DFT results

DFT-PBE predicts that ordered Ge₀.₅Sn₁.₅C₃ in Cm, no. 8 has a density of 4.944 g/cm³, a mean distance to the nearest neighbour of 1.778 Å, a lattice constant a of 20.53 Å, a lattice constant b of 2.663 Å, a lattice constant c of 6.205 Å and a β of the conventional cell of 97.35 °.
DFT-HSE06 gives yttrium fluoride (YF₃) in R-3c, no. 167 a calculated band gap of 9.28 eV.
In experiments on FePt (P4/mmm), the saturation moment per atom is 1.7 μB (magnetization). LAK gives iron platinum (FePt) in Pm-3m, no. 221 (remark: not the ground state) a magnetic moment of 1.84 μB/atom.
MACE-MPA-0 (machine-learned potential) gives CeAsO in P4/nmm a bulk modulus of 88 GPa.
PET-OMAD-S (machine-learned potential) predicts that ZnNa₆S₄ in P6₃mc, no. 186 has a formation energy of -1.06 eV/atom.
GW (G0W0 from PBE) gives ordered Sr₀.₅Ca₀.₅O in P-6m2, no. 187 a calculated smallest direct gap of 4.809 eV.
DFT-PBE gives YLaMnO₄ in I4mm, no. 107 a magnetic moment of 0.51 μB/atom.
SevenNet-l3i5 (machine-learned potential) gives TiNbC in P3m1, no. 156 a formation energy of -0.60 eV/atom.
optB88-vdW gives Mg5ZnO6 in Cmmm (at 5 GPa) a volume of 9.5 Å³/atom.
DFT-r2SCAN gives K₄PCl in P-6m2, no. 187 (remark: doubtful: it includes the strain energy of another functional's geometry) a formation energy of -0.88 eV/atom.
As measured, unstrained HfN (Fm-3m) has a volume of 11.53 Å³/atom (diffraction). PET-OMat-S (machine-learned potential) predicts that rock salt hafnium nitride in Fm-3m, no. 225 (+2.4% biaxial strain in the (111) plane) has a volume of 12.0 Å³/atom.
DFT-PBE gives PtAu in Pm-3m a volume of 16.8 Å³/atom.
DFT-PBEsol predicts that Pt₂ThSi₂ in I4/mmm, no. 139 has a lowest optical phonon at the zone centre (negative if imaginary) of 42.74 cm⁻¹.
DFT-r2SCAN gives ordered Sn₀.₂₅Si₀.₇₅O₂ in Immm, no. 71 an electron effective mass of 0.36 m_e.
SevenNet-l3i5+D3(BJ) (machine-learned potential) predicts that GeSSe in P3m1, no. 156 has a shear modulus (Hill average) of 20.20 GPa, a Young's modulus (Hill average) of 51.36 GPa, an elastic constant C11 of 113.5 GPa, an elastic constant C12 of 42.72 GPa, an elastic constant C13 of 15.93 GPa and an elastic constant C33 of 33.08 GPa.
DFT-PBE gives beta-LiAl in Fd-3m (+1% biaxial strain in the (111) plane) (remark: without LO-TO splitting) a highest zone-center phonon of 382 cm-1.
DFT-PBE predicts that RuNiGeSi in Pm has a volume of 13.8 Å³/atom.
PET-MAD-S 1.6 (machine-learned potential) predicts that W3Mo5 in P2/m has a formation energy of 0.00 eV/atom.
DFT-PBE predicts that an ultrathin sheet of GeBiSbTe₄ (remark: doubtful) has an ionization potential of 5.21 eV.
DFT-r2SCAN gives LaPd2As2 in I4/mmm a volume of 19.6 Å³/atom.
PET-OMAD-S (machine-learned potential) predicts that Zr4CP4 in I4/mmm (remark: without LO-TO splitting) has a highest zone-center phonon of 402 cm-1.
DFT-PBEsol gives Al₂GaScN₄ in P-42m, no. 111 (+2.25% shear strain between [001] and [100]) an energy relative to the unstrained cell of 2.010 meV/atom and a shear stress of 2.467 GPa.
PBEsol+D3(BJ) predicts that GeSiCSn in Pmn2₁, no. 31 (-1% uniaxial strain along [001]) (remark: doubtful: the gap is so narrow that the bands may be crossed or inverted) has a calculated band gap of 0.07 eV.
PET-OMAD-S (machine-learned potential) gives Pb₄C₃Ge in P-4m2, no. 115 (-1.5% biaxial strain in the (001) plane) a volume of 20.9 Å³/atom.